Simulation summary

## scheelite-type calcium molybdate (I41/a)
DFT-LDA results
elastic constant C33: 145 GPa
elastic constant C44: 35.7 GPa
elastic constant C66: 41.7 GPa
measured: C33 125.86 GPa (single crystal), C44 36.9 GPa (single crystal, 293 K), C66 46.1 GPa (single crystal, 293 K)

## A15 niobium-tin (Pm-3n)
revPBE+D3 results
elastic constant C33: 257 GPa
elastic constant C44: 39.3 GPa
elastic constant C66: 39.3 GPa
measured: C44 39.6 GPa (single crystal, 300 K, 24.5 at.% Sn, ultrasonic)

## cubic GdAl2 (Fd-3m)
r2SCAN+D4 results
elastic constant C33: 182 GPa
elastic constant C44: 68.3 GPa
elastic constant C66: 68.3 GPa
measured: C44 64.61 GPa (4 K, measured elastic constants)

## rock-salt NbC (Fm-3m)
LAK results
elastic constant C33: 653 GPa
elastic constant C44: 182 GPa
elastic constant C66: 182 GPa
measured: C44 150 GPa (rock salt, single crystal)

## tetragonal Ni3P (trinickel phosphide) (I-4)
r2SCAN+rVV10 results
elastic constant C33: 310 GPa
elastic constant C44: 71.1 GPa
elastic constant C66: 84.4 GPa

## AlB2-type magnesium diboride (P6/mmm)
AM05 results
elastic constant C33: 266 GPa
elastic constant C44: 77.3 GPa
elastic constant C66: 186 GPa

## orthorhombic BaZnF4 (barium zinc fluoride) (Cmc21)
HSE06+D3 results
elastic constant C33: 85.2 GPa
elastic constant C44: 19.6 GPa
elastic constant C66: 29.6 GPa

## NaCl-type cesium hydride
BLYP results
elastic constant C33: 17.0 GPa
elastic constant C44: 6.1 GPa
elastic constant C66: 6.1 GPa

## tetragonal CeVO4 (cerium vanadate) (I41/amd)
r2SCAN0 results
elastic constant C33: 320 GPa
elastic constant C44: 41.5 GPa
elastic constant C66: 8.1 GPa

## rocksalt calcium selenide
HSE06+D3 results
elastic constant C33: 136 GPa
elastic constant C44: 29.5 GPa
elastic constant C66: 29.5 GPa

## naquite (iron monosilicide)
GGA-PBEsol results
elastic constant C33: 422 GPa
elastic constant C44: 166 GPa
elastic constant C66: 166 GPa
measured: C44 125.2 GPa (single crystal, 300 K)

## chalcopyrite cadmium tin arsenide
AM05 results
elastic constant C33: 72.5 GPa
elastic constant C44: 33.6 GPa
elastic constant C66: 33.2 GPa